LDA+U gives orthorhombic MnO (No. 36) (-3% (001) biaxial strain, out-of-plane dimension fixed) a largest spin moment on one atom of 4.407 μB, an energy relative to the unstrained cell of 20.59 meV/atom and a mean in-plane stress, positive in tension of -8.710 GPa. In experiments on unstrained MnO (phase not stated), the ordered moment is 4.58 μB (for Mn, type-II antiferromagnetic phase).

mBEEF gives Gd6TeO12 (R-3) a largest spin moment on one atom of 6.820 μB.

vdW-DF-cx predicts that triclinic CuSnF$_6$ (No. 2) has a largest spin moment on one atom of 0.750 μB.

r2SCAN predicts that rhombohedral NiSnF$_6$ (No. 148) (uniaxially strained by -1% along [0001]) has a largest spin moment on one atom of 1.773 μB, an energy relative to the unstrained cell of 0.250 meV/atom and a uniaxial stress, positive in tension of -0.619 GPa.

TASK gives rhombohedral MnZrF$_6$ (No. 148) a largest spin moment on one atom of 4.716 μB.

PBEsol predicts that rhombohedral CrNiF$_6$ (No. 148) has a largest spin moment on one atom of 1.779 μB.

r2SCAN gives trigonal BaCo$_2$F$_6$ (No. 162) (uniaxially strained by +2.4% along [11$\bar{2}$0]) a largest spin moment on one atom of 2.699 μB, an energy relative to the unstrained cell of 1.131 meV/atom and a uniaxial stress, positive in tension of 1.014 GPa.

HSE06 predicts that CuMoO$_4$-III (No. 2) (-4.5% (010) biaxial strain, out-of-plane dimension fixed) (remark: not the ground state) has a largest spin moment on one atom of 0.759 μB, an energy relative to the unstrained cell of 42.67 meV/atom and a mean in-plane stress, positive in tension of -14.78 GPa.

r²SCAN0 gives ilmenite NiTiO3 (R-3) (remark: not the ground state) a largest spin moment on one atom of 1.765 μB. Experimentally, it has an ordered moment of 2.2 μB (trigonal, for Ni, 4.2 K).

r2SCAN predicts that triclinic TiBr$_2$Cl (No. 1) has a largest spin moment on one atom of 0.860 μB.

r2SCAN predicts that monoclinic Sn$_2$CuO$_2$Cl$_2$ (No. 12) has a largest spin moment on one atom of 0.639 μB.

DSH gives rhombohedral ordered NiZr$_{0.5}$Ti$_{0.5}$O$_3$ (No. 146) a largest spin moment on one atom of 1.842 μB.

BLYP+U predicts that hexagonal GdCuO$_2$ (No. 194) has a largest spin moment on one atom of 6.835 μB.

r2SCAN predicts that monoclinic CoV$_2$O$_6$ (No. 12) has a largest spin moment on one atom of 2.568 μB. Measurements on it find an ordered moment of 4.77 μB (for Co, including a large orbital part, at 4 K, by neutron diffraction, on a powder).

HISS gives CoFBr (P21/m) a largest spin moment on one atom of 2.694 μB.

PBEsol+SOC gives hexagonal Cd$_2$MnTe$_3$ (No. 186) (remark: not the ground state) a largest spin moment on one atom of 4.295 μB and a largest orbital moment on one atom, in size of 0.020 μB.